Calculated properties

Crystal, Symmetry, Case, Method, Remark, Result, experiment
KTlAl2Cl8, Cmmm, -, DFT-HSE06, -, calculated lowest direct band-gap energy E_dir 5.197 eV, -
cobalt(II) fluoride, P42/mnm, "-3.6% biaxial strain in the (001) plane, other dimensions held", DFT-r2SCAN, -, net magnetic moment μ 0.00 Bohr magnetons per atom, -
TiMoS5, Pm, on the lattice of HfMoS5, MS2, -, calculated energy band gap 0.00 eV, -
Ge2BiAsTe5, P3m1, -, DFT (LDA), doubtful: the gap is so narrow that the bands may be inverted, electron effective mass 0.10 m_0, -
indium(I) iodide, -, 2D sheet, DFT-PBEsol, -, unit-cell parameter a 4.781 angstrom; average distance from each atom to its closest neighbor 3.167 angstrom; z_max − z_min of the atomic positions 3.467 angstrom, -
hcp Co, P63/mmc, +2.4% biaxial strain in the (0001) plane, DFT-PBEsol, -, strain perpendicular to the (0001) plane -1.299 %, -
SiGe, P21/m, +1.2% biaxial strain in the (001) plane, DFT-PBEsol, -, "direction-averaged hole mass m_h (harmonic mean) 0.135 m_0; total energy per atom referenced to zero strain 3.443 meV atom⁻¹; average in-plane normal stress (+ tensile, − compressive) 2.142 GPa", -
silicon, -, -, DFT-PBEsol, -, cell volume per atom 20.1 Å³/atom, "volume 20.02 Å³/atom (298 K, diffraction)"
Sr2HfSi2O8, P4bm, -, HSEsol, -, calculated energy band gap 5.18 eV, -
Bi2FeScO6, R3, -, MACE-MPA-0 (machine-learned potential), without LO-TO splitting, highest Γ-point phonon frequency 601 cm-1, -
In2SeS, Pm, -, DFT-HSE06, -, calculated energy band gap 1.49 eV, -
WMoO6, P4cc, -0.8% biaxial strain in the (001) plane, DFT-PBEsol, -, lowest optical phonon frequency at Γ (imaginary shown as negative) -160.3 cm-1, -
LiMn5O8, R3m, -, PBE+U, -, net magnetic moment μ 1.43 Bohr magnetons per atom, -
PbSiP2, R3m, at 4 GPa, rVV10, -, cell volume per atom 24.1 Å³/atom, -
YIn2N3, Immm, -0.8% biaxial strain in the (001) plane, rSCAN, -, calculated energy band gap 0.78 eV, -
V, Im-3m, -, MS2, -, DOS within ~0.2 eV of E_F 1.774 states/eV per atom; avg. Fermi velocity v_F 3.923 10⁵ m/s; polycrystalline shear modulus in the Voigt-Reuss-Hill approximation 27.57 GPa; Hill Young's modulus E_H 79.01 GPa; c11 273.8 GPa; c12 156.2 GPa, "shear modulus 46.7 GPa (A2), Young's modulus 127.6 GPa (A2), C11 228.7 GPa (cubic, single crystal, 300 K), C12 119 GPa (bcc)"
TiPt3SSe7, Pm, -, DFT-PBE, -, DOS within ~0.4 eV of E_F 0.221 states/eV per atom, -
TlTi5Se8, C2/m, at 2 GPa, GFN1-xTB (tight binding), doubtful: it relaxed to a cell whose proportions differ from the given one's by over 8%, cell volume per atom 19.3 Å³/atom, TlTi5Se8 (C2/m) at ambient pressure: volume 21.22 Å³/atom (diffraction)
Ge3Sb4, P31c, -, DFT-PBEsol, -, ρ_calc 5.520 g/cm³; average distance from each atom to its closest neighbor 2.692 angstrom; unit-cell parameter a 11.15 angstrom; length of lattice vector c 7.878 angstrom; mean distance d_avg of the 3 nearest atoms from the Sb site 2.723 angstrom, -
L21 AuAgZn2, -, +2.4% biaxial strain in the (001) plane, DFT-r2SCAN, -, "DOS within ~0.2 eV of E_F 0.229 states/eV per atom; avg. Fermi velocity v_F 14.75 10⁵ m/s; average in-plane normal stress (+ tensile, − compressive) 0.839 GPa", -
D022 titanium trialuminide, -, -, MACE-MPA-0 (machine-learned potential), -, E_form -0.41 eV per atom, "formation enthalpy -146.4 kJ/mol (DO22, 298 K)"
Ta2CN, P3m1, -1% biaxial strain in the (0001) plane, r²SCAN+D3(BJ)-ATM, -, "DOS within ~0.2 eV of E_F 0.526 states/eV per atom; avg. Fermi velocity v_F 3.721 10⁵ m/s; total energy per atom referenced to zero strain 2.600 meV atom⁻¹; average in-plane normal stress (+ tensile, − compressive) -3.090 GPa", -
B2 AlRh, Pm-3m, -, DFT-PBEsol, -, bulk modulus B_0 213 GPa, -
WMoSe4, -, "2D sheet, +1.5% uniaxial strain in its plane, at right angles to a shortest lattice vector, other dimensions held", DFT-PBE, -, CBM depth below vacuum 3.73 eV, -